Calculated properties

chalcopyrite InGaP2 in I-42d by LDA -> energy of formation -0.3 eV per atom
In3P2As in Cm by PBEsol -> energy of formation -0.2 eV per atom
BiTeI in No. 12 by LDA (remark: doubtful: it includes the strain energy of another functional's geometry) -> energy of formation -0.5 eV per atom [observed: BiTeI (P3m1): formation enthalpy = -82.58 kJ/mol (298 K, EMF data of Aliev and Babanly 2008)]
Sr6SnSiNF in No. 216 by HSE06 -> energy of formation -1.1 eV per atom
V4SnB2Se in No. 187 by PET-MAD-S 1.6 (machine-learned potential) -> energy of formation -0.5 eV per atom
Ag2Cu2InSn in No. 107 by r2SCAN -> energy of formation 0.1 eV per atom
SrAg4P2 in No. 166 by PET-MAD-S 1.6 (machine-learned potential) -> energy of formation -0.3 eV per atom
MnCoZn4 in No. 123 by SevenNet-l3i5 (machine-learned potential) (remark: doubtful: it relaxed to a cell whose proportions differ from the given one's by over 8%) -> energy of formation 0.0 eV per atom
Hf2NbMo3 in R-3m by LDA -> energy of formation -0.1 eV per atom
InAl2P2N in No. 156 by OFR2 -> energy of formation -0.5 eV per atom
Ni2Al2Ge in No. 164 by MACE-MPA-0 (machine-learned potential) -> energy of formation -0.5 eV per atom
BaLaF5 in C2/c by SevenNet-l3i5 (machine-learned potential) -> energy of formation -4.1 eV per atom